DFT results

We ran PBEsol on In4Al3P5Bi2 [R3m] and found that its volume per atom is 21.1 Å³/atom.

We ran HISS on ScCuTe2 [R-3m] and found that its volume per atom is 24.7 Å³/atom.

We ran GAM on tetragonal Cs₂US₄ [I4/mmm] and found that its volume per atom is 34.8 Å³/atom.

When MnPdP [Pmmn] (spins up-down-up-down) is calculated with PBEsol, the volume per atom is 12.6 Å³/atom.

We ran r2SCAN on Pb4Zn2S3Se3 [C2/m] and found that its volume per atom is 24.9 Å³/atom.

We ran HSE06 on CdMg$_5$Se$_6$ [P3m1] and found that its volume per atom is 26.7 Å³/atom.

In experiments on NbO2 (I41/a) at ambient pressure, the volume is 11.68 Å³/atom (diffraction). When distorted-rutile NbO$_2$ [I4$_1$/a] (6 GPa) is calculated with PBEsol, the volume per atom is 11.3 Å³/atom.

We ran r2SCAN-L on CdZn2S2Se [R3m] and found that its volume per atom is 22.5 Å³/atom.

We ran HSE06 on LaInS$_2$ [R$\bar{3}$m] (1 GPa) and found that its volume per atom is 28.4 Å³/atom.

When In$_4$GaBN$_6$ [P3] is calculated with PBEsol, the volume per atom is 12.8 Å³/atom.

We ran PBEsol on Co4Cu3 [I4/mmm] (-3% uniaxial strain along [100]) and found that its volume per atom is 10.7 Å³/atom.

When PbSn$_2$ZnSe$_4$ [Pmm2] is calculated with r2SCAN, the volume per atom is 26.9 Å³/atom.

We ran PBEsol on Tl$_4$Sb$_3$PS$_4$ [Cm] and found that its volume per atom is 27.1 Å³/atom.

When Au$_8$Ge [I4/mmm] is calculated with r2SCAN, the volume per atom is 17.6 Å³/atom.

When Sb$_4$Se$_3$ [R$\bar{3}$m] is calculated with r2SCAN+D3(BJ), the volume per atom is 28.3 Å³/atom.

When TiSe2 (P-3m1) is measured, the volume is 21.80 Å³/atom (diffraction). We ran HSE06 on TiSe$_2$ [C2/m] and found that its volume per atom is 25.3 Å³/atom.